Simulation summary

| crystal | symmetry | system | measured | method | remark | calculated minimum direct energy gap [eV] |
|---|---|---|---|---|---|---|
| fluorite CdF2 | Fm-3m | - | smallest direct gap = 8.4 eV | PBE | - | 3.487 |
| cuprite-type Ag$_{2}$O | Pn-3m, #224 | (111) surface, 10.7 Å thick film | bulk Ag2O (Pn-3m): band gap = 1.2 eV | HSE06@PBE | - | 1.426 |
| Na4SSe | P4/mmm | (101) surface, 11.5 Å film | - | r²SCAN | - | 2.817 |
| Hg$_{2}$STe | R3m, #160 | (11-20) surface, 8.8 Å thick film | - | PBEsol | - | 0.694 |
| ScSnSe$_{2}$I | I-4m2, #119 | (100) surface, 9.0 Å thick film | - | HSE06 | - | 2.079 |
| rhombohedral GeBiSbTe4 | R3m | - | GeBiSbTe4 (trigonal, R-3m): band gap = 0.2 eV | B3LYP | doubtful: the step to a band edge, which was taken from another method's bands, may not hold here | 0.624 |
| HgZnS$_{2}$ | P3m1, #156 | (11-20) surface, 8.0 Å thick film | - | rev-vdW-DF2 | - | 1.420 |
| SnGeSi$_{4}$ | Imm2, #44 | - | - | HSE06 | - | 0.979 |
| Mg$_{2}$Cd$_{2}$HgTeSe$_{4}$ | C2, #5 | - | - | HSE06@PBE | - | 1.724 |
| HgZnO$_{2}$ | P3m1, #156 | - | - | PBE0+D3(BJ) | - | 1.022 |
| ZnGa2S4 | I-42m | (101) surface, 9.3 Å film | - | HSE06+D4 | - | 3.215 |
| A-type Y2O3 | P-3m1 | - | Y2O3 (bixbyite, Ia-3): band gap = 5.5 eV | r²SCAN+D3(BJ)-ATM | - | 5.249 |
| Sr$_{2}$HfZrO$_{6}$ | P2$_{1}$/c, #14 | - | - | PBEsol | - | 3.840 |
| SnHfO$_{3}$ | R-3, #148 | - | - | LAK | - | 3.570 |
| Ga$_{2}$AlP$_{2}$As | P3m1, #156 | (11-20) surface, 4.0 Å thick film | - | HSE06@PBE | - | 2.732 |
| BeSnP2 | I-42d | (110) surface, 5.7 Å film | - | HSE06@PBE | - | 1.009 |
| GeSi3C3Sn | P3m1 | (11-20) surface, 6.8 Å film | - | PBE | - | 0.606 |
| wurtzite ZnS | P6$_{3}$mc, #186 | (10-10) surface, 9.8 Å thick film | bulk ZnS (2H, P63mc): band gap = 3.91 eV (2 K, gap at Gamma) | HSE06@PBE | - | 3.464 |
| MoSSe | P-3m1, #164 | 2D sheet, layer count 4 | - | HSE06@PBE | - | 2.236 |
| Ge$_{2}$SSe | P2$_{1}$/m, #11 | 2D sheet, layer count 3 | bulk Ge2SSe (alloy, Pnma): smallest direct gap = 1.38 eV (polarised absorption and photoreflectance) | rev-vdW-DF2 | - | 1.170 |
| CuTaS$_{3}$ | Pnma, #62 | (001) surface, 17.5 Å thick film | bulk CuTaS3 (Pnma): band gap = 1.24 eV (photoluminescence) | HSE06 | - | 1.213 |
| CdMgTe$_{2}$ | P3m1, #156 | (11-20) surface, 9.3 Å thick film | - | PBEsol | - | 1.936 |
| SnO | Pmn2$_{1}$, #31 | - | SnO (P4/nmm): smallest direct gap = 2.5 eV | LAK | - | 2.440 |
| Ga$_{2}$SeS | R3m, #160 | 2D sheet, 1L | - | HSE06@PBE | - | 3.048 |
| Nb$_{2}$O$_{5}$ | Pmmn, #59 | (010) surface, 19.3 Å thick film | bulk Nb2O5 (orthorhombic T-phase, Pbam): band gap = 3.42 eV (powder, UV-vis spectroscopy) | r²SCAN+D3(BJ) | - | 2.249 |
| CdMg$_{3}$O$_{4}$ | Cm, #8 | (010) surface, 6.7 Å thick film | - | PBE | - | 2.066 |
| Sn$_{2}$SSe$_{3}$ | Pc, #7 | - | - | HSE06@PBE | - | 1.505 |
| 3R-MoSe$_{2}$ | R3m, #160 | 2D sheet, layer count 3 | bulk MoSe2 (P63/mmc): smallest direct gap = 1.55 eV (single crystal, 300 K, A exciton transition energy, exciton binding not added, piezoreflectance) | PBE0@PBE | - | 2.694 |
| Ga$_{3}$P$_{2}$As | I-4m2, #119 | (100) surface, 3.9 Å thick film | - | HSE06@PBE | - | 2.495 |
| vacancy-ordered double perovskite Cs$_{2}$SnCl$_{6}$ | Fm-3m, #225 | (110) surface, 14.6 Å thick film | bulk Cs2SnCl6 (Fm-3m): optical gap = 4.53 eV (powder, diffuse reflectance) | r²SCAN | - | 3.188 |
| MgCdZnO$_{3}$ | P3m1, #156 | (11-20) surface, 7.8 Å thick film | - | r²SCAN | - | 1.423 |
| Al$_{5}$P$_{3}$N$_{2}$ | R3m, #160 | (11-20) surface, 5.4 Å thick film | - | HSE06 | - | 1.415 |